Experiment gives Ni (Fm-3m) a volume of 10.94 Å³/atom (293 K, diffraction).
Task: estimate the PBEsol result for Ni.
Answer: V/N 10.4 Å³ per atom

Measurements on NaUO3 (Pnma) find an ordered moment of 0.2 μB (for U, roughly, at a low temperature, by neutron diffraction, on a powder).
Q: What does LDA+U give for NaUO3 (Pm-3m)?
A: The GH is 60.14 GPa, the Young's modulus (Voigt–Reuss–Hill average) is 159.0 GPa, the elastic stiffness coefficient c11 is 313.2 GPa, the elastic stiffness coefficient c12 is 66.53 GPa, the elastic stiffness coefficient c44 is 35.51 GPa and the highest spin magnetic moment among all atomic sites is 1.061 μ_B.

Task: estimate the r2SCAN result for K2Al2Se3S (Pm).
Answer: CBM effective mass 0.33 m_e

Q: What does PBEsol give for Ti2MnRh2NiGa2 (P-4m2) (remark: without LO-TO splitting)?
A: The maximum zone-center phonon frequency (no LO-TO splitting) is 305 cm^-1.